First-principles data

Formula  Symmetry  System  Theory  Remark  Result  measured
Lu2SeO5  Aem2, no. 39  on the lattice of Bi2SeO5  r2SCAN+D3(BJ)  doubtful  orientationally averaged effective hole mass (harmonic average) 2.763 m_e  -
K2Li2HfS4  C2/m  -  rev-vdW-DF2  doubtful  orientationally averaged effective hole mass (harmonic average) 0.729 m_e  -
C9H5N  P-1, no. 2  -1.5% biaxial strain in the (001) plane  r2SCAN+D3(BJ)  -  orientationally averaged effective hole mass (harmonic average) 5.382 m_e; elastic strain energy 0.271 meV/atom; average in-plane normal stress (+ tensile, − compressive) -0.283 GPa  -
CdIn2SiO6  R3  +3% uniaxial strain along [0001]  rMS-RPBEl  doubtful  orientationally averaged effective hole mass (harmonic average) 2.314 m_e  -
BaSrPb  P4/nmm, no. 129  -  r2SCAN meta-GGA  -  orientationally averaged effective hole mass (harmonic average) 0.198 m_e; Voigt–Reuss–Hill shear modulus 12.81 GPa; modulus of elasticity (Hill average) 32.32 GPa; elastic stiffness constant C11 43.25 GPa; elastic stiffness constant C12 4.30 GPa  -
Rb2NiBrCl2I  Amm2, no. 38  -  r2SCAN meta-GGA  doubtful  orientationally averaged effective hole mass (harmonic average) 7.523 m_e  -
Mg4Zn3O7  R3m, no. 160  -1.5% biaxial strain in the (11-20) plane  DFT (PBEsol)  -  orientationally averaged effective hole mass (harmonic average) 1.214 m_e; elastic strain energy 5.058 meV/atom; average in-plane normal stress (+ tensile, − compressive) -5.498 GPa  -
Li3CuI4  Amm2, no. 38  -  PBEsol+U  -  orientationally averaged effective hole mass (harmonic average) 0.749 m_e  -
ScSb3Se4Te2  Cm, no. 8  -2% uniaxial strain along [010]  mTASK  -  orientationally averaged effective hole mass (harmonic average) 0.629 m_e  -
Lu2Cu2SrPbS6  Amm2  -0.75% uniaxial strain along [100]  DFT (PBEsol)  -  orientationally averaged effective hole mass (harmonic average) 1.138 m_e; elastic strain energy 0.394 meV/atom; uniaxial stress (tension positive) -0.840 GPa  -
CaMgV2O7  C2, no. 5  -  r2SCAN+D3(BJ)-ATM  doubtful  orientationally averaged effective hole mass (harmonic average) 4.238 m_e  -
Na2PtS2  Immm, no. 71  -  r2SCAN meta-GGA  -  orientationally averaged effective hole mass (harmonic average) 1.135 m_e  -
C54H58Sn2  P-1  -  rVV10  doubtful  orientationally averaged effective hole mass (harmonic average) 1.865 m_e  -
AuBSe2  I-42d, no. 122  -  DFT (PBEsol)  doubtful: two programs disagree under PBEsol  orientationally averaged effective hole mass (harmonic average) 0.505 m_e  -
2H-tungsten diselenide  P63/mmc, no. 194  +3.38% shear strain between [1-100] and [11-20]  GFN1-xTB (tight binding)  -  orientationally averaged effective hole mass (harmonic average) 0.770 m_e; elastic strain energy 5.323 meV/atom; shear stress τ 2.671 GPa  WSe2 (1H monolayer, P63/mmc): hole mass 0.4 m_e (monolayer, doped, scanning SET compressibility)
gahnite (zinc aluminate)  -  +4.5% shear strain between [001] and [110]  r2SCAN meta-GGA  -  orientationally averaged effective hole mass (harmonic average) 0.921 m_e; elastic strain energy 8.958 meV/atom; shear stress τ 6.744 GPa  -
SnSi5  P2/c, no. 13  -  r2SCAN meta-GGA  -  orientationally averaged effective hole mass (harmonic average) 0.185 m_e  -
InGa7Se7S  P3m1  at 3 GPa  rev-vdW-DF2  -  orientationally averaged effective hole mass (harmonic average) 0.181 m_e  -
WSnO4  Pnna  +1.5% shear strain between [001] and [100]  r2SCAN meta-GGA  -  orientationally averaged effective hole mass (harmonic average) 1.796 m_e; elastic strain energy 0.308 meV/atom; shear stress τ 0.480 GPa  -
AgCa2GaTe4  I-42m  -  r2SCAN meta-GGA  -  orientationally averaged effective hole mass (harmonic average) 2.326 m_e  -
nitrogen dioxide  P-1, no. 2  at 6 GPa  rVV10  doubtful  orientationally averaged effective hole mass (harmonic average) 0.923 m_e  -
ordered Hg0.25Cd0.75S0.875Se0.125  P3m1, no. 156  -  r2SCAN meta-GGA  -  orientationally averaged effective hole mass (harmonic average) 0.363 m_e  -
C10H8I2N2Pt  C2/c, no. 15  at 0.5 GPa  r2SCAN+D3(BJ)  doubtful  orientationally averaged effective hole mass (harmonic average) 2.692 m_e  -
CCl3F  Pnma, no. 62  -  r2SCAN+D3(BJ)+SOC  doubtful  orientationally averaged effective hole mass (harmonic average) 4.421 m_e  -